Computed values

Formula; Symmetry; System; measured; Method; Remark; Result
ScInGaN3; Cm; -; -; GGA-PBE; doubtful; m_h* (harmonic average over directions) 0.559 m0
TaS2; -; ultrathin sheet, bilayer, 180° twist, S on top of Ta; -; PBE+D3(BJ); -; electron work function 5.96 eV
monoclinic Zr2TaNbN4; Cm; 1:1 superlattice; -; GGA-PBEsol; -; DOS within ~0.4 eV of E_F 0.340 states/eV per atom
Pt; Fm-3m; -; volume 15.09 Å³/atom (diffraction); GGA-PBE; -; volume per atom 15.6 Å³ per atom
trigonal AgAlTe2; P3m1; -; -; DFT-LDA; -; DOS within ~0.4 eV of E_F 0.229 states/eV per atom
monoclinic Mo2SSe2Te; Pm; -; -; r2SCAN meta-GGA; doubtful: it includes the strain energy of another functional's geometry; formation enthalpy -0.68 eV atom⁻¹
orthorhombic Mo4NiPtAg2; Pmm2; 1:1 superlattice; -; GGA-PBE; -; volume per atom 15.4 Å³ per atom
orthorhombic ordered In0.5Ga0.5P; Pca21; 2:2 superlattice; In0.5Ga0.5P (alloy, F-43m): electron mass 0.092 m_e (film, optically detected cyclotron resonance); GGA-PBE; -; electron effective mass 0.07 m0
orthorhombic HfZr3C2N2; Pmm2; 2:2 superlattice; -; BLYP; doubtful: it includes the strain energy of another functional's geometry; formation enthalpy -1.52 eV atom⁻¹
rutile VO2; P42/mnm; -; volume 9.77 Å³/atom (diffraction); GGA-PBEsol; -; volume per atom 9.6 Å³ per atom
Li2Ag3Au3; P-6m2; 1 + 1 superlattice; -; WC; -; calculated E_gap 0.00 eV
α-MnSO4; -; -; -; PBE+U; -; calculated E_gap 3.61 eV